Simulation summary

perovskite CaMnO$_3$ in Pnma was studied in PBEsol+DMFT at 600 K, where its relative spectral weight of the magnetic ions at the poorer edge of that gap equals 60 %. Within DFT (PBE), Ti$_2$H$_3$ in P4$_2$/nnm is found to have a calculated bandgap of 0.00 eV. Within DFT (PBE), SmSI in R-3m is found to have a D$_{calc}$ of 4.72 g/cm³ and a formation energy with respect to competing phases of -25 meV atom⁻¹. Experiment gives it a density of 5.27 g/cm³ (rhombohedral, X-ray density). ScAgSn(10$\bar{1}$2) surface in P6$_3$mc was studied in r2SCAN meta-GGA, where its surface energy equals 1.14 J/m2. Within r2SCAN meta-GGA, K4Ti2Ta2O11 in R-3m is found to have a net magnetization of 0.00 Bohr magnetons per atom. Within r²SCAN+rVV10, BiKCs2F6 in I4/m is found to have a volume per atom of 21.3 Å^3/atom. Measurements on BiKCs2F6 (Fm-3m) find a volume of 21.83 Å³/atom (diffraction). Rh$_2$VGa in Fm$\bar{3}$m was studied in r2SCAN meta-GGA, where its shear modulus G equals 68 GPa and its tensile modulus equals 183 GPa. Lu6NiPdSn in Immm was studied in r2SCAN meta-GGA, where its D$_{calc}$ equals 10.26 g/cm³, its cohesive energy of the solid equals 4.75 eV/atom and its DOS at the Fermi level equals 0.695 per eV per atom. Within HSE06 hybrid DFT, Rb6PtS2 in Immm is found to have a calculated bandgap of 2.76 eV. NaLiBa$_2$H$_6$ in P4/mmm was studied in r2SCAN meta-GGA, where its D$_{calc}$ equals 3.70 g/cm³, its formation energy with respect to competing phases equals 17 meV atom⁻¹ and its cohesive energy of the solid equals 2.62 eV/atom. Within r²SCAN+U, Mn2O3 in Cc is found to have a net magnetization of 1.60 Bohr magnetons per atom. LaCuBi2 in P4/nmm (compare: mixture) was studied in LDA against the same mixture, where its energy above the competing phase assemblage in the local-density approximation equals -48 meV atom⁻¹. Fe2CuLiTe4 in I-42m was studied in r2SCAN meta-GGA, where its net magnetization equals 0.00 Bohr magnetons per atom. Within r2SCAN meta-GGA, CoPtO$_4$ in Pmn2$_1$ is found to have a volume per atom of 9.6 Å^3/atom. Within r2SCAN meta-GGA, La9Mn2I8 in P-3m1 is found to have a volume per atom of 32.7 Å^3/atom. Within r²SCAN+U, LiCuNiF$_5$ in C2/c is found to have a maximum atomic magnetic moment μ$_{max}$ of 1.74 μ_B, a magnetisation μ$_{0M}$ of 0.00 T and a min(E$_{non}$-FM) − E$_{FM}$ of -4 meV per magnetic atom.